Crystal	Space group	System	Method	Remark	Result	measured
lead magnesium molybdenum oxide (Pb2MgMoO6)	Fm-3m	-	revPBE+U	doubtful	harmonic average of the effective mass of holes over crystal directions 0.782 m_0	-
yttrium lutetium indium oxide (YLuIn2O6)	I-42m	-	GGA-PBE	-	E_form -2.22 eV per atom	-
intermetallic Pd5Al3	Pbam	+3% (010) biaxial strain, out-of-plane dimension fixed	GGA-PBE	-	calculated energy gap 0.00 eV	-
lithium bismuthate (LiBiO3)	R-3	-	GGA-PBEsol	-	bulk modulus B0 64 GPa	-
W4Mo	I4/m	-	GGA-PBE	-	lattice parameter along the a axis 7.114 Å; cell length c 3.180 Å; density 17.16 g/cc; avg. NN distance rNN 2.753 Å	-
Hg2SbI	P-6m2	at a pressure of 0.5 GPa	PBEsol+SOC	-	average volume per atom 28.4 Å3/atom	-
hafnium niobium nitride (HfNb2N3)	P-3m1	-	GGA-PBEsol	-	E_form -1.46 eV per atom	-
Bi2Te2Se	-	sheet, +1.5% biaxial strain in its plane	PBE+D3	-	electron affinity (EA) 4.68 eV	-
barium europium silicide (BaEuSi4)	P-3m1	-	PBE+D4+U	-	DOS within ~0.2 eV of EF 0.316 states/eV per atom; spin polarization near EF -0.88 %; max. atomic spin moment ms 6.705 μB	-
iridium nickel silicide (IrNiSi)	P63/mmc	-	GGA-PBEsol	-	DOS at the Fermi level 0.563 states/eV per atom	-
WMoSe2Te2	Imm2	+1% uniaxial strain along [001]	PBE+D3(BJ)	-	average volume per atom 22.2 Å3/atom	-
zinc (Zn)	R-3m	-	GGA-PBE	doubtful	mean magnitude of the group velocity on the Fermi surface 13.97 10⁵ m/s	-
intermetallic Co4InBi	P-6m2	-	GGA-PBEsol	-	average volume per atom 14.0 Å3/atom	-
magnesium indium aluminum oxide (MgInAlO4)	R3m	+1.2% [0001] uniaxial strain	GGA-PBEsol	-	electron effective mass 0.30 m_0	-
β-gallium oxide	-	-1% [010] uniaxial strain	GFN1-xTB (tight binding)	-	average volume per atom 11.1 Å3/atom	unstrained Ga2O3 (C2/m): volume = 10.44 Å³/atom (273 K, diffraction)
magnesium tungsten oxide (Mg3WO6)	R-3	-	PET-MAD-S 1.6+D3(BJ) (machine-learned potential)	-	lowest zone-centre optic mode frequency (negative when imaginary) 106.2 cm^-1	-
titanium platinum nickel silicide (Ti2PtNiSi2)	P21/m	[100]–[010] shear strain: +1.12%	MACE-MPA-0 (machine-learned potential)	-	strain energy Es 0.700 meV per atom; tangential stress 1.414 GPa	-
CePdGa6	P4/mmm	-	SevenNet-0 (machine-learned potential)	-	average volume per atom 19.2 Å3/atom	-
intermetallic PtAgCu4	Pm	(001) biaxial strain, ε = +1%	GGA-PBEsol	-	lattice parameter along the a axis 4.469 Å; b lattice parameter 2.765 Å; cell length c 6.363 Å; density 11.81 g/cc; avg. NN distance rNN 2.550 Å; shortest Pt nearest-neighbour distance 2.594 Å	-
copper oxide (Cu3O4)	I41/amd	-	HSEsol	-	calculated energy gap 0.00 eV	-
europium titanate (EuTiO3)	Pm-3m	(110) biaxial strain, ε = -2.4%	GGA-PBEsol	-	average volume per atom 11.3 Å3/atom	unstrained EuTiO3 (Pm-3m): volume = 11.91 Å³/atom (diffraction)
MnBi2P2I2	R-3m	-	LDA (VWN)	-	net spin moment 0.69 μB/atom	-
cadmium tin molybdenum oxide (CdSnMoO6)	P312	-	PBE0@PBE	-	calculated energy gap 4.28 eV	-
barium calcium tungstate (Ba2CaWO6)	I4/m	-	GGA-PBE	without LO-TO splitting	ω_max(Γ) 788 cm^-1	highest zone-centre phonon = 834 cm⁻¹ (powder, Raman)